Computed values

- CoSb₂ (cobalt diantimonide) (Pa3̄, cubic): PET-OMat-S (machine-learned potential) bulk modulus 99 GPa
- BaHg (Pm-3m), -1% biaxial strain in the (001) plane: optB86b-vdW average DOS within approximately ±0.2 eV of the Fermi level 0.696 states/eV per atom, average Fermi velocity 6.741 10⁵ m/s, elastic strain energy 1.455 meV per atom, mean in-plane normal stress in the tension-positive convention -0.556 GPa
- Ta3Mo3N4 (P4mm), +1% uniaxial strain along [110]: GGA-PBE lowest Γ-point phonon frequency excluding acoustic modes (imaginary reported as negative) 71.09 cm⁻¹
- ZnS (zinc monosulfide) (P6₃mc, hexagonal), under biaxial strain of +0.8% in the (0001) plane: r²SCAN calculated minimum direct energy gap 2.636 eV; vs measured: unstrained ZnS (sphalerite, F-43m): band gap 3.54 eV (298 K)
- SnSi4Ge5 (I-4m2), +1.5% biaxial strain in the (001) plane: HSE calculated minimum direct energy gap 0.764 eV
- Fe₃Sn (Fm3̄m, cubic): PW91 magnetization M 1.61 Bohr magnetons per atom; vs measured: Fe3Sn (P63/mmc): saturation moment per atom 1.7 μB (single crystal, 2 K, SQUID magnetometry)
- TiTaAl₂ (C2/m, monoclinic): MACE-MPA-0 (machine-learned potential) enthalpy of formation -0.33 eV atom⁻¹
- BaMnSb2 (I4/mmm), at 1 GPa: WC maximum local spin moment 3.786 μ_B; vs measured: BaMnSb2 (I4/mmm): ordered moment 3.95 μB (for Mn, at 4 K, by neutron diffraction, on a single crystal)
- KMnH₃ (Pm3̄m, cubic), spins antiparallel between neighbouring (110) planes: GGA-PBEsol maximum local spin moment 3.482 μ_B, ΔE vs. FM start 50.01 meV per Mn atom
- K₂As₂SnS₆ (P3̄, trigonal), uniaxial strain ε = -0.75% along [112̄0]: PET-OMat-S (machine-learned potential) mean atomic volume 26.7 A^3/atom; vs measured: unstrained K2As2SnS6 (P-3): volume 25.59 Å³/atom (293 K, diffraction)
- Bi₂InSbS₆ (R3m, rhombohedral): DFT-LDA mean atomic volume 23.4 A^3/atom
- LaLi₂GaO₄ (C2/m, monoclinic), external pressure of 10 GPa: GGA-PBE electron effective mass 0.50 m_e
- Hf₂NbCN₂ (Imm2, orthorhombic): LAK mean atomic volume 11.8 A^3/atom
- TaW₄ (C2/m, monoclinic): PET-OMat-S (machine-learned potential) lowest Γ-point phonon frequency excluding acoustic modes (imaginary reported as negative) 129.2 cm⁻¹
- Ti₃WIrCu₅ (Amm2, orthorhombic), external pressure of 4 GPa: r²SCAN longest Cu–neighbour distance in the first coordination sphere 3.080 angstrom, volumetric strain -2.046 %
- Cs₃CoBr₅ (I4/mcm, tetragonal), under biaxial strain of -2% in the (001) plane: SevenNet-0 (machine-learned potential) elastic strain energy 1.265 meV per atom, mean in-plane normal stress in the tension-positive convention -0.245 GPa
- Ba₂ZrPbO₆ (P4/mmm, tetragonal), +2.4% biaxial (001) strain at constant perpendicular cell length: HSE06@PBE calculated electronic band gap 1.43 eV
- TlBr (thallium monobromide), atomically thin sheet: r²SCAN ionisation energy 5.59 eV
- GeSSe (P3m1), -2% uniaxial strain along [11-20]: PBE+D3(BJ) average DOS within approximately ±0.2 eV of the Fermi level 0.210 states/eV per atom, elastic strain energy 2.641 meV per atom, axial stress under uniaxial loading (tensile positive) -2.110 GPa
- ZrSe3 (P21/m), +1% uniaxial strain along [010]: PBE+D3(BJ) calculated electronic band gap 0.00 eV; vs measured: unstrained ZrSe3 (P21/m): band gap 1.1 eV (single crystal, 295 K, optical absorption)
- Pb₄PtO₆ (R3̄c, rhombohedral): HSE06@PBE calculated minimum direct energy gap 1.335 eV
- WMoS₂Se₂, atomically thin sheet, +0.75% equibiaxial in-plane strain: optB86b-vdW conduction band minimum below the vacuum level 4.25 eV
- Hf₂Se₃Te (P3m1, trigonal): r2SCAN+rVV10 (remark: doubtful: it includes the strain energy of another functional's geometry) enthalpy of formation -1.39 eV atom⁻¹
- CsCrSn₃O₈ (Cm, monoclinic): r²SCAN maximum local spin moment 2.910 μ_B